Simulation summary

derived from a Pourbaix diagram (r²SCAN+U, with tabulated energies of ions and oxides) predicts that Mn$_{2}$ThO$_{6}$ in P-31m, no. 162 has a maximum Pourbaix decomposition energy per Mn atom at pH 14 from 0.6 to 1.5 V of 0.51 eV.
derived from a Pourbaix diagram (r²SCAN, with tabulated energies of ions and oxides) predicts that A-site-ordered perovskite YCu$_{3}$Mn$_{4}$O$_{12}$ in Im-3, no. 204 has a maximum Pourbaix decomposition energy per Mn atom at pH 14 from 0.6 to 1.5 V of 0.67 eV.